{"formula": "B1 Li1 O3 Zn1", "sg": "C2/c", "xc": "r²SCAN", "m_h* along the heaviest direction [m_e]": 14.31, "separation ΔE between the top valence band and the next lower band at the hole band edge [eV]": 0.30, "closest approach in energy of the next band to the lowest conduction band in the vicinity of the CBM [eV]": 1.40, "closest approach in energy of the top valence band to the next lower band around the VBM [eV]": 0.00, "absolute CBM offset between spin channels [eV]": 0.00, "magnitude of the exchange splitting of the valence band edge [eV]": 0.00}
{"formula": "Cu2 Li1 P2 Y1", "sg": "P-3m1", "xc": "GGA-PBEsol", "magnetic moment [Bohr magnetons per atom]": 0.00}
{"formula": "ZnSc2S4", "sg": "Fd-3m", "case": "start: r²SCAN", "xc": "GW (G0W0@r2SCAN)", "calculated bandgap energy [eV]": 2.08, "experimental value": "band gap = 2.1 eV (powder, 300 K, optical)"}
{"formula": "F6 Li1 Rb1 Si1", "sg": "P63mc", "xc": "r²SCAN", "magnetic moment [Bohr magnetons per atom]": 0.00}
{"formula": "VCrP", "sg": "Pnma", "xc": "r²SCAN", "average volume per atom [Å³ per atom]": 12.3}
{"formula": "F1 La2 N1", "sg": "R-3m", "xc": "r2SCAN+rVV10", "ΔH_f [eV per atom]": -2.33}
{"formula": "Cu1 Ga2 Ti1", "sg": "P4/mmm", "xc": "GGA-PBEsol", "phonon contribution to the resistivity at T = 300 K along the best-conducting axis [uOhm cm]": 9.71, "ρ_max/ρ_min over crystal directions": 1.49, "Ziman resistivity ρ_e-ph at T = 77 K [uOhm cm]": 1.69, "relative temperature coefficient of the electron-phonon resistivity, d(ln ρ)/dT, at 300 K [% per K]": 0.37, "Drude relaxation time at 300 K [fs]": 18.0, "plasma frequency (PBEsol) [eV]": 4.67}
{"formula": "CuGa", "sg": "P213", "xc": "r²SCAN", "imaginary part of the interband dielectric function averaged over 800–2500 nm": 101.5, "mean absorption cross section per unit volume of a small sphere in water at wavelengths from 700 to 1350 nm [μm² per μm³]": 1.8, "mean absorption cross section per unit volume of a small sphere in water at wavelengths from 400 to 700 nm [μm² per μm³]": 7.6}
{"formula": "N3 Sr2 V1", "sg": "C2/c", "xc": "r²SCAN", "m_h* along the heaviest direction [m_e]": 4.29, "separation ΔE between the top valence band and the next lower band at the hole band edge [eV]": 0.08, "closest approach in energy of the next band to the lowest conduction band in the vicinity of the CBM [eV]": 0.06, "closest approach in energy of the top valence band to the next lower band around the VBM [eV]": 0.00, "absolute CBM offset between spin channels [eV]": 0.00, "magnitude of the exchange splitting of the valence band edge [eV]": 0.00}
{"formula": "C15 LaPt2", "sg": "Fd-3m", "xc": "r2SCAN+rVV10", "average volume per atom [Å³ per atom]": 19.7, "experimental value": "volume = 19.43 Å³/atom (diffraction)"}
{"formula": "ZrSiSb", "sg": "Pnma", "xc": "r²SCAN", "width of the energy window where the principal components of Re ε differ in sign [eV]": 0.00, "CIELAB chroma C*_ab": 5, "CIE 1976 lightness (L*)": 73, "a* value": -2, "color coordinate b*": -5, "minimum plasma energy over polarizations [eV]": 2.04}
{"formula": "YAlSi", "sg": "P-6m2", "xc": "r²SCAN", "average volume per atom [Å³ per atom]": 20.1, "experimental value": "YAlSi (Cmcm): volume = 19.57 Å³/atom (diffraction)"}
{"formula": "olivine-type calcium orthogermanate", "xc": "HSE", "magnetic moment [Bohr magnetons per atom]": 0.00}
{"formula": "Ge1 Rh2 Si1 Sr1", "sg": "I4mm", "xc": "phonons alone in PBEsol, at 300 K", "electron mean free path at 300 K [nm]": 14.1}
{"formula": "AsTe4I", "sg": "P3m1", "xc": "r2SCAN+rVV10", "calculated density [g/cc]": 5.98, "E_compound − E_competing phases [meV per atom]": 51, "atomisation energy per atom [eV per atom]": 2.43}
{"formula": "Al1 Ge1 Li2", "sg": "Fm-3m", "xc": "r²SCAN", "calculated density [g/cc]": 3.12, "E_compound − E_competing phases [meV per atom]": 191, "atomisation energy per atom [eV per atom]": 2.82, "D(E_F) [per eV per atom]": 0.19}